Simulation summary

As₂PtRb₂ (No. 63) | r2SCAN, of the electrons alone, at long wavelengths | birefringence: 0.768 | refractive index: 2.721
BiO₃Tl (No. 161), temperature: 300 | r²SCAN | lattice thermal conductivity in its best direction at 300 K by the Boltzmann equation in r2SCAN: 2.86 W/(m K) | mean lattice thermal conductivity with one isotope of each element at 300 K by the Boltzmann equation in r2SCAN: 2.80 W/(m K) | share of the heat-carrying phonons' scattering that is by four-phonon collisions at 300 K by the Boltzmann equation in r2SCAN: 9.4 % | free path beyond which half of the heat is carried at 300 K by the Boltzmann equation in r2SCAN: 21.4 nm | lattice thermal conductivity along a at 300 K by the Boltzmann equation in r2SCAN: 2.86 W/(m K) | lattice thermal conductivity along b at 300 K by the Boltzmann equation in r2SCAN: 2.86 W/(m K)
Ba3PtS2 (I4/mmm) | r²SCAN | volume: 33 Å³/atom
CaY3O2N2 (P4/mmm), compare: mixture | RPBE | volume in RPBE: 14.69 Å³ per atom | formation energy in RPBE: -2.123 eV per atom
GePbS₂ (No. 14) | r2SCAN+rVV10 | bulk modulus: 40 GPa
CdGeP₂ (No. 33) | r²SCAN | volume: 22 Å³/atom [measured: CdGeP2 (I-42d): volume = 22.15 Å³/atom (diffraction)]
B2 LaMg | r²SCAN | magnetic moment: 0.0 μB/atom
Al₂CdS₄ (No. 74) | r²SCAN | volume: 24 Å³/atom [measured: Al2CdS4 (I-4): volume = 22.82 Å³/atom (diffraction)]
CdCo₂Ti₃ (No. 227) | r2SCAN, quasi-harmonic to first order | mean linear thermal expansion at 300 K by r2SCAN: 10.0 10⁻⁶/K | mean linear thermal expansion from 300 to 1000 K by r2SCAN: 10.7 10⁻⁶/K | mean Grüneisen parameter at 300 K by r2SCAN: 1.57 | thermal pressure coefficient at 300 K by r2SCAN: 4.05 MPa/K
CrGeAsO6 (P42nm) | r2SCAN+U | largest atomic moment: 2.40 μB | magnetisation: 0.00 T | lead of parallel spins over the best other order: -4 meV per magnetic atom
DyHf₃Ir₂ (No. 26) | r2SCAN, from the optical spectrum | plasma energy of the free electrons: 2.54 eV
Ni₇O₂₁Sr₉ (No. 167), temperature: 300 | Boltzmann equation in r2SCAN+U | mean width of the phonons, as a share of their frequency, in r2SCAN+U at 300 K: 8.4 %
In₄S₃ (No. 36) | r2SCANh | calculated least direct gap: 1.16 eV | density: 5.03 g/cm³ | energy above competing phases: 16 meV/atom
N₆Re₂WZr (No. 5) | r²SCAN | volume: 12 Å³/atom
CaHfW2N6 (C2/c), temperature: 300 | Boltzmann equation in PET-MAD, on a structure that the potential relaxed and DFT didn't | share of the lattice thermal conductivity that is tunnelling between modes at 300 K by the Boltzmann equation in a learned potential: 7.80 % | share of the heat-carrying phonons' scattering that is by four-phonon collisions at 300 K by the Boltzmann equation in a learned potential: 7.1 % | free path beyond which half of the heat is carried at 300 K by the Boltzmann equation in a learned potential: 21.7 nm | lattice thermal conductivity along a at 300 K by the Boltzmann equation in a learned potential: 3.57 W/(m K) | lattice thermal conductivity along b at 300 K by the Boltzmann equation in a learned potential: 3.58 W/(m K) | lattice thermal conductivity along c at 300 K by the Boltzmann equation in a learned potential: 5.78 W/(m K)
La₂PbS₅Zn (No. 140) | r²SCAN | density: 5.56 g/cm³ | energy above competing phases: 98 meV/atom | cohesive energy: 4.65 eV/atom
Cs₂Cu₅LiSe₆ (No. 31) | r²SCAN | bulk modulus: 51 GPa
ordered Rb₀.₅Na₀.₅SnSb (No. 156), temperature: 300 | r2SCAN+rVV10 | lattice thermal conductivity in its best direction at 300 K by the Boltzmann equation in r2SCAN: 1.46 W/(m K) | mean lattice thermal conductivity with one isotope of each element at 300 K by the Boltzmann equation in r2SCAN: 1.23 W/(m K) | share of the heat-carrying phonons' scattering that is by four-phonon collisions at 300 K by the Boltzmann equation in r2SCAN: 14.6 % | free path beyond which half of the heat is carried at 300 K by the Boltzmann equation in r2SCAN: 16.9 nm | lattice thermal conductivity along a at 300 K by the Boltzmann equation in r2SCAN: 1.46 W/(m K) | lattice thermal conductivity along b at 300 K by the Boltzmann equation in r2SCAN: 1.46 W/(m K)
MoO₄Ta (No. 109), temperature: 300 | Boltzmann equation in r2SCAN+U | mean width of the phonons, as a share of their frequency, in r2SCAN+U at 300 K: 1.1 % | share of the lattice thermal conductivity that is tunnelling between modes at 300 K by the Boltzmann equation in r2SCAN+U: 2.28 %
TlBa2O4 (I4/mmm) | r²SCAN (remark: the magnetic order is undecided) | largest atomic moment: 0.25 μB | magnetisation: 0.07 T | size of the spin polarisation at Fermi level: 34 % | lead of parallel spins over the best other order: 0.3 meV per magnetic atom
Al₁₄GeTa₂Zn₃ (No. 166) | PBEsol | formation energy: 0.0 eV/atom
As₄Ga₂MgSi (No. 17) | r2SCAN+rVV10 | bulk modulus: 70 GPa
cubic SrF2 (Fm-3m) | HSE06 | calculated least direct gap: 9.19 eV
BiInSn (No. 109) | r2SCAN+rVV10 | magnetic moment: 0.0 μB/atom
Se₂W(100) (No. 12) | r2SCAN+rVV10 | work function: 5.2 eV [measured: Se2W (phase not stated): work function = 4.45 eV (effective work function of 2D material layer, surface not stated clean, KPFM)]
half-Heusler CoNbSn, temperature: 300, bands: hse06, carriers: holes, doping: 19 | AMSET without the carriers' screening of phonons (r2SCAN's bands fitted to HSE06's, with spin-orbit coupling) | mobility of holes at 300 K by AMSET: 96 cm²/(V s) | mobility of holes at 300 K by AMSET along the second-best axis: 96 cm²/(V s) | share of polar phonons in the pure crystal's scattering of holes at 300 K: 77 % | rate at which polar phonons scatter holes in the pure crystal at 300 K: 16.3 per ps | mobility with 10¹⁹ holes per cm³ at 300 K by AMSET: 70 cm²/(V s) | conductivity with 10¹⁹ holes per cm³ at 300 K by AMSET: 112 S/cm
BHN (No. 63) | the Bethe-Salpeter equation (on r2SCAN's bands) | binding energy of the lowest singlet exciton by the Bethe-Salpeter equation: 1.175 eV | height of the lowest singlet exciton above the lowest triplet: 142.0 meV | best-polarised oscillator strength of the first bright exciton: 31.5 per nm³ | total oscillator strength of the first bright exciton: 10.50 per nm³ | separation of the lowest singlet from the first that isn't dark: 0.000 meV | height of the first bright exciton above the lowest singlet: 0.000 meV
CaNa₂O₄ (No. 71) | the Bethe-Salpeter equation for an X-ray absorption spectrum (on r2SCAN's bands) | cross-section at the first peak of the O K edge by the Bethe-Salpeter equation: 5.45 Mb
Ca3Al2TiSn2O12 (I41/acd) | r²SCAN | shear modulus: 72 GPa | Young's modulus: 184 GPa
Mg₉Na₇Sr₈ (No. 166) | r²SCAN | formation energy: 0.0 eV/atom
2H-LiNbS₂ (No. 194) | r²SCAN | density: 4.29 g/cm³ | energy above competing phases: -61 meV/atom | cohesive energy: 4.98 eV/atom
O₅Tl₃V (No. 129) | r2SCAN+U | bulk modulus: 65 GPa